Calculated properties

With PBEsol, we obtain for Mo2S8SnTi in C2/m, no. 12 (+1.5% uniaxial deformation along [100]) a calculated band gap of 0.00 eV.
With HSE06, we obtain for HLaO in Fddd, no. 70 (at 3 gigapascals) a calculated band gap of 3.20 eV.
Calculations on cesium dihydrogen phosphate (CsH2PO4) in P2_1/m, no. 11 (-1.5% uniaxial deformation along [001]) with HSE06 yield a calculated band gap of 7.11 eV.
Calculations on Ag2AuCuIn12 in Pmm2, no. 25 (at 0.5 gigapascals) with r2SCAN yield a calculated band gap of 0.00 eV.
Calculations on Ba2CrMnO6 in P4/mmm, no. 123 with PBEsol (remark: not the ground state) yield a calculated band gap of 0.00 eV.
Calculations on a 2D form of GaInS2 with HSE06@PBE yield a calculated band gap of 2.57 eV.
Calculations on 1T-chromium diselenide with HSEsol yield a calculated band gap of 0.00 eV. In experiments on CrSe2 (1H (trigonal prismatic) monolayer, P63/mmc), the band gap is 0.75 eV (monolayer, film, nanostructure, scanning tunneling spectroscopy).
Calculations on SiGe7 in P3m1 with GFN1-xTB (tight binding) (remark: doubtful: the gap is so narrow that the bands may be crossed or inverted) yield a calculated band gap of 0.10 eV.